Computed values

With HSE06@PBE, we obtain for alpha-ZnCl<sub>2</sub> (110) (6.2-Å-thick slab) a calculated band gap of 5.35 eV. Calculations on the (100) surface of LiAlBr4 (Cmmm) (4.2 Å film) with PW91 (remark: doubtful: it includes the strain energy of another functional's geometry) yield a surface energy of 0.71 J/m². With PET-OMAD-S (machine-learned potential), we obtain for 2H-SiC (10-10) (P6<sub>3</sub>mc, no. 186) (film thickness: 5.3 Å, termination: H) a surface energy relative to the bulk and H2 molecules of -0.022 J/m². With r²SCAN+rVV10, we obtain for a fluorine atom occupying an oxygen lattice site (F<sub>O</sub>) (site 1 of 4) in CdSn<sub>5</sub>O<sub>6</sub> (Pmm2, no. 25) (1 of 12 replaced) (remark: doubtful: it includes the strain energy of another functional's geometry) a substitution energy of -0.63 eV. Calculations on a neutral ruthenium monovacancy (V<sub>Ru</sub>) in RuCuAl<sub>4</sub> (R-3m, no. 166) (24 atoms per supercell) with LDA yield a density of states within about 0.4 eV of the Fermi level of 0.383 states/eV per atom. Calculations on a free-standing 2D crystal of ordered GaSe<sub>0.5</sub>S<sub>0.5</sub> (R3m, no. 160) (3-layer stack) with r²SCAN+D3(BJ) (remark: doubtful) yield an ionization energy of 6.06 eV. With PBEsol, we obtain for SrZnO<sub>2</sub> (001) (Pnma, no. 62) (11.3-Å-thick slab) an ionization energy of 5.41 eV. Calculations on the (110) surface of half-Heusler ScAuSn (F-43m) (9.2 Å film) with HSE06 yield a calculated smallest direct gap of 0.178 eV. With AM05, we obtain for a neutral titanium monovacancy (V<sub>Ti</sub>) in a sheet of TiSTe (supercell of 36 atoms at an in-plane biaxial strain of +3%) (remark: doubtful) an ionization energy of 5.35 eV. Calculations on HfZrSi2 (Pmc21) with SevenNet-0 (machine-learned potential) yield a formation energy of -0.89 eV per atom. With PBE, we obtain for a tin atom occupying an aluminum lattice site (Sn<sub>Al</sub>) (next to 3 Rh) in CoRhAl<sub>6</sub> (P-6m2, no. 187) (1 of 24 replaced) a substitution energy of 1.90 eV. With LDA, we obtain for CdI2-type FeBr<sub>2</sub> a magnetic moment of 1.33 μB per atom. In the lab, it shows a saturation moment per atom of 1.416 μB (in a saturating field, 4.2 K, magnetization above the metamagnetic transition at 3.15 T). With SevenNet-0 (machine-learned potential), we obtain for NaLaCd<sub>4</sub>P<sub>4</sub> (100) (P2/m, no. 10) (14.0-Å-thick slab) a surface energy of 0.32 J/m². With r2SCAN, we obtain for the (11-20) surface of AlBN2 (R3m) (5.7 Å film) (remark: doubtful: the cells may differ in a second way, such as a distortion that only some of them made, so their differences needn't come from the stated change) an electron affinity of 2.31 eV. With PBE, we obtain for Co<sub>2</sub>CrFe<sub>3</sub>O<sub>8</sub> (R-3m, no. 166) (remark: not the ground state) a magnetic moment of 0.86 μB per atom. In the lab, CoFe1.5Cr0.5O4 (alloy, Fd-3m) shows a saturation moment per atom of 0.416 μB (5 K, SQUID hysteresis loop to 5 T). With PBE+D3, we obtain for a sheet of Sb4S3Te3 (Cm) (1 layer) (remark: doubtful) an electron affinity of 4.87 eV. Calculations on a neutral I vacancy in CsCl-type CsI (Pm-3m) (32-atom cell, Cs-rich) with PBE yield a formation energy of 0.35 eV. With PBEsol, we obtain for ferroelectric LiTaO<sub>3</sub> (11-20) (10.3-Å-thick slab) an ionization energy of 6.85 eV. Calculations on Br substituting for Se (site 2 of 3) in Zr2SSe3 (P3m1) (1 in 12) with rev-vdW-DF2 yield a lattice constant a of 3.729 Å, a lattice constant c of 12.20 Å, a mean distance from the doped site to its 3 nearest neighbours of 2.804 Å and a change in volume per atom of -0.114 %. Calculations on a neutral Zn-on-Mg antisite in MgZnO2 (P-6m2) (32-atom cell) with HSE06 yield a calculated widest gap near the Fermi level of 2.926 eV and a calculated gap between filled and empty levels of 2.926 eV. In experiments on Mg0.5Zn0.5O (alloy), the band gap is 4.5 eV (film, metastable solid solution). With optB86b-vdW, we obtain for hexagonal La<sub>2</sub>O<sub>2</sub>S (11-20) (P-3m1, no. 164) (8.1-Å-thick slab) an ionization energy of 4.39 eV. Calculations on a (110) film of CaLaCd2 (about 11 Å thick, with Sc for the outermost Ca) with PBEsol yield a density of states within about 0.2 eV of the Fermi level of 1.061 states/eV per atom. Calculations on a film with its surfaces parallel to the (100) planes of Ga<sub>2</sub>O<sub>3</sub> (thickness ~12 Å, In replacing the outermost Ga atoms) with RPBE+D3 yield an electron affinity of 4.47 eV. Calculations on a tantalum atom occupying a titanium lattice site (Ta<sub>Ti</sub>) (site 1 of 2) in HfWTi<sub>2</sub>O<sub>8</sub> (Pm, no. 6) (1 of 8 replaced) with PBEsol yield a lattice constant a of 6.418 Å, a lattice constant b of 3.967 Å, a lattice constant c of 8.209 Å, a mean distance from the doped site to its 5 nearest neighbours of 1.939 Å and a change in volume per atom of 0.698 %.